VTi2Se4Te2 [#12] was studied in LDA, where its calculated E_gap equals 0.00 eV.
Mg2HgZnTe4 [Pmm2] (+1.6% biaxial strain in the (100) plane, other dimensions held) was studied in PBE0, where its calculated E_gap equals 2.29 eV.
Within PBEsol0, B4As3N [P-43m] is found to have a calculated E_gap of 1.64 eV.
Within BEEF-vdW, HfZrPb [#129] is found to have a calculated E_gap of 0.00 eV.
Experiment gives unstrained MgTe (F-43m) a band gap of 3.5 eV (quoted in the Experimental column of Table 1). zincblende magnesium telluride (under +2.25% shear between [001] and [110]) was studied in PBEsol+SOC, where its calculated E_gap equals 1.98 eV.
CrGeS2 [#166] was studied in HSE (remark: not the ground state), where its calculated E_gap equals 0.00 eV.
When GaSe (P63mc) is measured, the band gap is 2.3 eV (film, 3 layers, 77 K, scanning tunnelling spectroscopy). delta-gallium(II) selenide [#186] was studied in r2SCAN0, where its calculated E_gap equals 2.74 eV.
When AgGaO2 (R-3m) is measured, the optical gap is 2.38 eV (optical onset). alpha-AgGaO2 [R-3m] was studied in GGA-PBEsol, where its calculated E_gap equals 0.65 eV.
Within HISS, WTiSi3C5 [#156] (-2.4% uniaxial deformation along [11-20]) is found to have a calculated E_gap of 0.00 eV.
ordered Mg0.75Cd0.25O [#215] was studied in LDA, where its calculated E_gap equals 2.14 eV.
Within r²SCAN, Mo2BP [#194] is found to have a calculated E_gap of 0.00 eV.
BaZn3Si [R3m] was studied in HSE12s, where its calculated E_gap equals 0.00 eV.
Within HSE, SnNbGe2 [#26] is found to have a calculated E_gap of 0.00 eV.
BaBiSbO6 [#149] (constrained to the BaBiAsO6 lattice) was studied in GGA-PBEsol, where its calculated E_gap equals 2.33 eV.
CoMoN2 [#194] (constrained to the CdMoN2 lattice) was studied in WC, where its calculated E_gap equals 0.00 eV.
rhombohedral potassium niobium oxide [#160] ((0001) plane strained biaxially by +2%, remaining dimensions unchanged) was studied in GGA-PBEsol, where its calculated E_gap equals 2.41 eV.
Ru4S3OCl4 [#156] was studied in GGA-PBEsol, where its calculated E_gap equals 0.00 eV.
Within HSE, MgAgAlTe3 [#8] is found to have a calculated E_gap of 1.59 eV.
Within HSE, ordered Ga2Se0.5S0.5Te2 [#1] is found to have a calculated E_gap of 2.08 eV.
Within HSE, TiSn3Te7S [#6] is found to have a calculated E_gap of 0.00 eV.
Within HSE, CdZn6S7 [#160] (under +3.6% shear between [11-20] and [0001]) is found to have a calculated E_gap of 2.74 eV.
Within HSE, In6GaSb2As5 [#160] is found to have a calculated E_gap of 0.00 eV.
calcium pyrotantalate [#63] (20 GPa) was studied in AM05, where its calculated E_gap equals 2.98 eV.
Zn3Zr2TiN6 [#12] was studied in HSEsol+SOC, where its calculated E_gap equals 1.95 eV.